Calculated properties

Formula & Space group & System & Method & Result & measured \\
\hline
Hf₃Sn & P6₃/mmc, hexagonal & - & v2-sregTM & mean density of states in a window of roughly ±0.2 eV centred on EF 0.743 states/eV per atom & - \\
rhombohedral BaTiO3 & R3m & - & r2SCAN meta-GGA & unit cell dimension a 5.680 Å; cell parameter along the c axis 6.994 Å; density 5.944 g/cm^3; nearest-neighbor distance averaged over all atoms 2.053 Å; mean interatomic distance between titanium and its 6 nearest neighbouring atoms 2.018 Å & a = 5.654, c = 6.954 Å (diffraction); BaTiO3 (phase not stated): density = 6.02 g/cm³ (with 0.45 wt% Fe2O3) \\
Li₃UO₄ & I4/mmm, tetragonal & under uniaxial strain of +2% in the [100] direction & PET-OMat-S (machine-learned potential) & lowest Γ-point phonon frequency excluding acoustic modes (imaginary reported as negative) 121.0 cm^-1 & - \\
RuCu8 & I4/mmm & - & r2SCAN+rVV10 & mean density of states in a window of roughly ±0.2 eV centred on EF 0.636 states/eV per atom & - \\
LiMgHgAs & F4̄3m, cubic & - & RPA@r2SCAN & E_f -0.41 eV/atom & - \\
Bi₂OSe₂ & Cmc2₁, orthorhombic & - & revTPSS & harmonic mean of the directional hole effective masses 0.659 m_0 & - \\
GaAl₃N₂As₂ & Cmm2, orthorhombic & - & HSE06 hybrid DFT & E_f -0.53 eV/atom & - \\
RbCdIrBr₅Cl & P1, triclinic & - & MACE-MPA-0+D3(BJ) (machine-learned potential) & polycrystalline shear wave velocity 1.175 km/s; Debye temperature ΘD from the average sound velocity 121.4 K & - \\